Simulation summary

## AuCu4Hf in F-43m, cubic
DFT (r2SCAN) results
EPC constant λ: 0.495
electronic MFP λe (T = 300 K): 4.415 nm

## In2C3N6 in C2/m, monoclinic
optB88-vdW results
me*: 0.57 m_0

## NaNbS2 in P-6m2
DFT (r2SCAN) results
volumetric mass density: 4.173 g/cm³
average nearest-neighbor distance ⟨dNN⟩: 2.583 Å
lattice constant a: 3.405 Å
unit-cell edge length c: 7.133 Å
⟨d⟩ from the Na site to its 14 NNs: 3.174 Å

## hcp In
TM results
V/N: 25.1 Å^3/atom
experiment: In (I4/mmm): volume 26.02 Å³/atom (diffraction)

## WFeCoSi in F-43m
PBEsol+DMFT results
largest long-lived d-shell local moment in the paramagnetic state: 0.932 μB
largest equal-time local magnetic moment of any d shell: 1.858 μB
quasiparticle mass renormalisation: 2.252

## K2MnCl5Br in I4mm
hybrid DFT (HSE06) results
heat of formation: -1.46 eV/atom

## Cu2MgSiS4 in I-42m, tetragonal
hybrid DFT (HSE06) results
computed E_gap: 3.00 eV
experiment: Cu2MgSiS4 (Pmn21): band gap 3.2 eV (powder, UV/Vis/NIR diffuse reflectance)

## NbLiTe2 in P63/mmc, hexagonal
DFT (r2SCAN) results
computed E_gap: 0.62 eV